Calculated properties

matlockite-type SmOCl, (110) in-plane biaxial strain of +1.6%
functional: PET-OMat-S (machine-learned potential)
cell volume per atom: 19 Å³ per atom
experiment: unstrained SmOCl (P4/nmm): volume = 17.76 Å³/atom (diffraction)

AuAg2Cu2In7 (#3), at a pressure of 6 GPa
functional: GGA-PBEsol
cell volume per atom: 19 Å³ per atom

zinc blende CrSe
functional: GGA-PBE
cell volume per atom: 24 Å³ per atom
experiment: CrSe (P63/mmc): volume = 17.97 Å³/atom (diffraction)

Cs2AgAsCl6 (#123)
functional: PET-MAD-S 1.6 (machine-learned potential)
cell volume per atom: 29 Å³ per atom

Hg4SSeTe2 (#160)
functional: PET-OMAD-S (machine-learned potential)
cell volume per atom: 31 Å³ per atom

Ta (#229), (001) in-plane biaxial strain of -1%
functional: CHGNet 0.3.0 (machine-learned potential)
cell volume per atom: 18 Å³ per atom
experiment: unstrained Ta (Im-3m): volume = 18.01 Å³/atom (diffraction)

MoSn (#198)
functional: GGA-PBEsol
cell volume per atom: 18 Å³ per atom

La2YAlO6 (#225)
functional: LAK
cell volume per atom: 13 Å³ per atom